First-principles data

When SiGe (space group P63/mmc) is calculated with DFT (LDA), the average volume per atom is 21 Å³ per atom.
When GaAl₂P₃ (space group P3m1, No. 156) (-1.6% (0001) biaxial strain) is calculated with DFT (LDA), the orientationally averaged effective hole mass (harmonic average) is 0.291 m_0, the strain energy is 6.456 meV atom⁻¹ and the mean in-plane stress (negative in compression) is -3.314 GPa.
We ran PET-OMat-S (machine-learned potential) on LaSc (space group P4/mmm, No. 123) (+1% (001) biaxial strain) and found that its average volume per atom is 31 Å³ per atom.
We ran DFT-PBEsol on 4H-ZnS (space group P6₃mc, No. 186) (initialized in the P63mc phase) and found that its volumetric mass density is 4.216 g/cm3, its average nearest-neighbor distance ⟨dNN⟩ is 2.318 Å, its length of lattice vector a is 3.783 Å, its c is 12.39 Å and its minimum nearest-neighbour distance for Zn is 2.317 Å. Experiment gives it a = 3.81, c = 12.46 Å (4H). Experiment gives ZnS (phase not stated) a density of 4100 kg/m³ (Ag-activated scintillator).
When LaB6 (space group Pm-3m) is calculated with DFT-r2SCAN, the length of lattice vector a is 4.152 Å, the volumetric mass density is 4.726 g/cm3, the average nearest-neighbor distance ⟨dNN⟩ is 1.859 Å, the min. La–1NN distance is 3.051 Å and the d_max from La to its first coordination shell is 3.051 Å. Experiment gives LaB6 (Pm-3m) a = 4.157 Å (cubic hexaboride, 300 K, powder XRD) and a density of 4.72 g/cm³ (cubic, CsCl type).
We ran DFT-PBE on Hf₂TiN₃ (space group Immm, No. 71) (-0.8% (001) biaxial strain) and found that its d_max from Hf to its first coordination shell is 2.255 Å and its out-of-plane strain ε⊥ for the (001) orientation is 0.588 %.
When HfSnS3O (space group Cm) (+1.2% uniaxial strain along [010]) is calculated with PET-OMat-S (machine-learned potential), the average volume per atom is 22 Å³ per atom.
When CaZn₂ (space group P6/mmm, No. 191) (under 3 GPa) is calculated with DFT-PBEsol, the length of lattice vector a is 4.371 Å, the c is 3.550 Å, the volumetric mass density is 4.830 g/cm3, the average nearest-neighbor distance ⟨dNN⟩ is 2.711 Å and the average of the 14 shortest interatomic distances from the Ca site is 3.152 Å.
We ran DFT-PBE on HoCoNi₈Pb₂ (space group I4₁/amd, No. 141) and found that its formation energy per atom is 0.1 eV/atom.
When MgHgSe₂ (space group R3m, No. 160) (-2% (101̄0) biaxial strain) is calculated with DFT (LDA) (remark: doubtful: the gap is so narrow that the bands may be crossed or inverted), the calculated direct band gap is 0.117 eV.
When Ca₂ZrTiO₆ (space group P4/mmm, No. 123) (constrained to the Sr₂ZrTiO₆ lattice) is calculated with DFT-PBE, the calculated direct band gap is 1.901 eV.
When β-MnO₂ (-0.5% (001) biaxial strain) is calculated with DFT-r2SCAN, the maximum spin magnetic moment on a single atom is 2.374 μ_B. Experimentally, unstrained MnO2 (P42/mnm) has an ordered moment of 2.34 μB (for Mn).